## AgCu2In in Pm
PBE results
volume: 16 Å³ per atom

## MgH2O2, sheet
HSE06@PBE results
computed smallest direct gap: 5.000 eV

## sodium metaniobate in Amm2, -2% [010] uniaxial strain
PBEsol results
longest distance from Nb to its first shell of neighbours: 2.096 Å
mean transverse strain: 0.593 %

## 1T-stannic selenide in P-3m1, under +3% shear between [1-100] and [11-20]
PBE+D3(BJ) results
mean distance to the nearest neighbour: 2.712 Å
shortest distance from Se to its first shell of neighbours: 2.712 Å
longest distance from Se to its first shell of neighbours: 2.751 Å

## FeCo2PtNi4 in P4mm
MACE-MPA-0 (machine-learned potential) results
lowest optical phonon at the zone centre (negative if imaginary): 113.1 cm⁻¹

## w-boron nitride, -1% [1-100] uniaxial strain
GW (G0W0@PBE) results
computed smallest direct gap: 10.43 eV
expt.: BN (hexagonal (h-BN), P63/mmc): smallest direct gap 6.45 eV (film, doped, 300 K, photocurrent excitation spectroscopy)

## IrPtGeSi in P2_1/m
MACE-MPA-0 (machine-learned potential) results
volume: 16 Å³ per atom

## Sb2WO6 in Aea2, -2% biaxial strain in the (001) plane
LDA results
energy relative to the unstrained cell: 7.375 meV/atom
mean in-plane stress, positive in tension: -4.653 GPa